First-principles data

Task: estimate the MACE-MPA-0 (machine-learned potential) result for MgPb4S5 (R-3m, no. 166).
Answer: V/N 25.3 Å^3/atom

Task: estimate the MACE-MPA-0 (machine-learned potential) result for V2Ir (Fd-3m, no. 227).
Answer: V/N 13.4 Å^3/atom

Task: estimate the vdW-DF2 result for SrCa2TeN4 (Pmn2_1, no. 31).
Answer: V/N 20.0 Å^3/atom

Q: What does HSEsol give for Nb2C (P-3m1) (+1% biaxial strain in the (11-20) plane)?
A: The V/N is 13.9 Å^3/atom.

Task: estimate the SevenNet-0 (machine-learned potential) result for Cd3Hg2S3Te2 (I-4m2, no. 119) (under uniaxial strain of +2.4% in the [001] direction).
Answer: V/N 30.3 Å^3/atom

Q: What does DFT-PBEsol give for CdBi2O6 (P-31m, no. 162)?
A: The V/N is 14.1 Å^3/atom.
Measurements on CdBi2O6 (P321) find a volume of 13.93 Å³/atom (diffraction).

Q: What does SCAN give for AgAuAl2O4 (P-6m2)?
A: The V/N is 11.0 Å^3/atom.

Q: What does MACE-MPA-0 (machine-learned potential) give for AgCu3Ga3 (I4mm, no. 107)?
A: The V/N is 14.8 Å^3/atom.

Task: estimate the DFT-PBEsol result for TiVO4 (I-4m2).
Answer: V/N 11.0 Å^3/atom

Task: estimate the LAK result for cubic KNbO3 (external pressure of 12 GPa).
Answer: V/N 12.6 Å^3/atom
As measured, KNbO3 (P4mm) at ambient pressure has a volume of 12.98 Å³/atom (diffraction).

Task: estimate the rMS-RPBEl result for Be2Ge (Fm-3m).
Answer: V/N 13.1 Å^3/atom

Task: estimate the DFT-HSE06 result for NaScW2O8 (P-3m1, no. 164).
Answer: V/N 16.0 Å^3/atom